Simulation summary

Sr2SbH (P4/mmm, no. 123) (lattice fixed to that of Sr2SbF) was studied in RPBE, where its calculated VBM–CBM gap equals 0.00 eV.
Within HSE06@PBE, SrSnS2 (P21/c) (on the lattice of BaSnS2) is found to have a calculated VBM–CBM gap of 1.82 eV.
In the lab, AlSb (zincblende, F-43m) shows a band gap of 1.63 eV. Within GW (G₀W₀@PBE), wurtzite AlSb is found to have a calculated VBM–CBM gap of 1.68 eV.
In the lab, CdS (P63mc) shows a band gap of 2.42 eV. CdS (P3221) was studied in r2SCAN+rVV10 (remark: doubtful), where its calculated VBM–CBM gap equals 0.71 eV.
Ba4CaO5 (I4/mmm) was studied in DFT (PBE), where its calculated VBM–CBM gap equals 2.12 eV.
Ga3BAs4 (R3m, no. 160) was studied in DFT (PBE), where its calculated VBM–CBM gap equals 0.00 eV.
Within DFT-LDA, Na2Mg2CTe (Pmm2, no. 25) is found to have a calculated VBM–CBM gap of 0.00 eV.
Fe2Co2Pt3 (I4mm) was studied in DFT (PBE), where its calculated VBM–CBM gap equals 0.00 eV.
Within DFT (PBE), Ni8GeSi7 (Pm, no. 6) (under uniaxial strain of +1.2% in the [001] direction) is found to have a calculated VBM–CBM gap of 0.00 eV.
MgMnSe2 (P-4m2, no. 115) (under 1 GPa pressure) was studied in r2SCAN meta-GGA, where its calculated VBM–CBM gap equals 2.89 eV.
Within HSE06@PBE, ZrHfS4 (Pmmn) is found to have a calculated VBM–CBM gap of 1.67 eV.
Within HSE06@PBE, In5BN6 (P31m) is found to have a calculated VBM–CBM gap of 1.17 eV.
In experiments on unstrained InGaO3 (β-Ga2O3 type, C2/m), the band gap is 3.3 eV (approximate). InGaO3 (Cm, no. 8) (ε_biax = +3% in the (100) plane) was studied in DFT (PBE), where its calculated VBM–CBM gap equals 0.93 eV.
Within DFT-LDA, CaZn2P2 (P-3m1, no. 164) (ε_biax = +2% in the (0001) plane) is found to have a calculated VBM–CBM gap of 0.50 eV.
In experiments on BP (F-43m), the band gap is 2.0 eV (adamantine, 300 K). zincblende BP was studied in HSE06@PBE, where its calculated VBM–CBM gap equals 1.98 eV.
Within r2SCAN+rVV10, Cd3MnTe4 (Pmm2, no. 25) (ε_biax = +3% in the (001) plane) is found to have a calculated VBM–CBM gap of 1.23 eV.
HfZrO4 (P-4m2, no. 115) (under uniaxial strain of -2% in the [001] direction) was studied in GW (G₀W₀@LDA), where its calculated VBM–CBM gap equals 5.88 eV.
Within PBE0+D3(BJ)-ATM, AgCuCl2 (P3m1, no. 156) (lattice fixed to that of AgCuBr2) is found to have a calculated VBM–CBM gap of 2.78 eV.
Within PW91, a sheet of Sb2SeTe2 (+1% uniaxial strain along a shortest lattice vector) is found to have a calculated VBM–CBM gap of 0.82 eV.
Experimentally, CeRu2Si2 (I4/mmm) has a band gap of 0 eV (tetragonal, a metal, no gap). CeRu2Si2 (I4/mmm, no. 139) was studied in RPBE, where its calculated VBM–CBM gap equals 0.00 eV.
Mg6S3Se2Te (Cm, no. 8) was studied in DFT (PBE), where its calculated VBM–CBM gap equals 2.07 eV.
Co3Pt2Cu3 (P-4m2) was studied in DFT (PBEsol), where its calculated VBM–CBM gap equals 0.00 eV.
Within r2SCAN meta-GGA, Zn2RuPt (P4/mmm) (at 2 GPa) is found to have a calculated VBM–CBM gap of 0.00 eV.
Zn2SSe (P3m1, no. 156) was studied in DFT (PBE), where its calculated VBM–CBM gap equals 1.39 eV.